Simulation summary

HSE predicts that O$_{2}$SiSnSr$_{6}$ (P4/mmm) (remark: doubtful: it includes the strain energy of another functional's geometry) has a formation enthalpy of -1.47 eV atom⁻¹.

LDA gives Sn (C2/m) a lowest ω$_{opt}$(Γ) (< 0 if imaginary) of 28.20 1/cm.

r²SCAN predicts that CrN$_{5}$VW$_{3}$ (R3m) (remark: not the ground state) has a calculated E$_{gap}$ of 0.00 eV.

r²SCAN predicts that Fe5Ge2 (C2/m) (spins ferromagnetic) has an a-axis length of 8.451 Å, a lattice parameter b of 3.193 Å, a c lattice constant of 6.480 Å, a crystal density of 8.081 g/cm³, a mean NN distance of 2.508 Å and an angle β between the conventional lattice vectors a and c of 93.99 °.

GAM gives CoFe$_{5}$MnPt (Amm2) a magnetization M of 2.51 μB/atom.

mBEEF predicts that Ca2FeMoO6 (I4/m) (on the lattice of Sr2FeMoO6) has a DOS near E$_{F}$ (about ±0.2 eV) of 0.205 states/eV per atom, a spin polarisation near the Fermi level of -100 % and a maximum local spin moment of 3.935 Bohr magnetons. As measured, unstrained Ca2FeMoO6 (P21/c) has an ordered moment of 4 μB (for Fe, neutron diffraction).

r²SCAN gives FeCo3Pt (P21/m) a minimum first-shell coordination distance d$_{min}$ of Co of 2.440 Å and a largest Co–ligand distance in the first coordination shell of 2.862 Å.

r²SCAN gives CdHgZn2Te4 (Cm) (-1% biaxial strain in the (001) plane) an average volume per atom of 31.6 Å3/atom.

LDA predicts that Al$_{3}$Sb$_{2}$Se (Immm) (on the lattice of Sc3Sb2Se) has a DOS near E$_{F}$ (about ±0.2 eV) of 0.294 states/eV per atom.

GGA-PBEsol predicts that Ba$_{4}$Hf$_{3}$O$_{10}$ (I4/mmm) (-3% uniaxial strain along [001]) has an average volume per atom of 14.8 Å3/atom.

SevenNet-0 (machine-learned potential) predicts that LaLu$_{2}$O$_{4}$ (Cmcm) has a formation enthalpy of -3.36 eV atom⁻¹.

PET-OMat-S (machine-learned potential) predicts that D024 Ni$_{3}$Ti has a formation enthalpy of -0.48 eV atom⁻¹. In the lab, Ni3Ti (P63/mmc) shows a formation enthalpy of -0.3635 eV/atom.

r²SCAN gives Au$_{2}$Mo$_{3}$V (P1) a calculated E$_{gap}$ of 0.00 eV.

SevenNet-0 (machine-learned potential) predicts that Mn$_{5}$Ru (Amm2) has a bulk modulus K of 282 GPa.

SCAN+rVV10 gives Co$_{5}$Ni$_{3}$ (Cmmm) (+1.5% uniaxial strain along [100]) (remark: doubtful: the run may have ended in a false, metastable or unconverged electronic or spin state) a magnetization M of 1.40 μB/atom.

r²SCAN gives thortveitite-type indium pyrosilicate (+0.8% uniaxial strain along [001]) a strain energy per atom of 0.319 meV atom⁻¹ and a uniaxial stress σ (positive in tension) of 1.230 GPa.